First-principles data

* Li2AgIn (F-43m): r2SCAN cell volume per atom 17.6 Å3/atom; vs measured: volume 17.74 Å³/atom (diffraction)
* Na2LiCrF6 (Fm-3m): PBE+U net magnetic moment μ 0.30 μB/atom
* Hf3ZrO8 (P-42m), ε_biax = +1% in the (001) plane, all other strains zero: PBEsol (remark: doubtful) mh* (harmonic average over directions) 1.508 m_0
* In4Te2SeS (P3m1), P3m1 configuration, 12% heteroatomic pairs: PET-OMAD-S+D3(BJ) (machine-learned potential) cell volume per atom 29.2 Å3/atom
* wurtzite GaSb (P63mc): PBE polycrystalline shear modulus in the Voigt-Reuss-Hill approximation 27.96 GPa, Young's modulus (Voigt–Reuss–Hill average) 69.46 GPa, c11 85.15 GPa, c12 28.23 GPa, c13 19.40 GPa, c33 99.49 GPa; vs measured: GaSb (cubic, F-43m): Young's modulus 76 GPa (298 K); GaSb (phase not stated): shear modulus 34.2 GPa (isotropic average)
* Cs2Ge2Br3I3 (Cm), -1.2% biaxial strain in the (001) plane: PBEsol cell volume per atom 36.7 Å3/atom
* Ga2Te3, two-dimensional (2D) nanosheet, lattice parameters set to In2Te3 values: r2SCAN DOS within ~0.2 eV of EF 0.620 states/eV per atom
* GeSi4C7 (P-6): PBE+D3(BJ) (remark: doubtful: the gap is so narrow that the bands may be inverted) mh* (harmonic average over directions) 0.132 m_0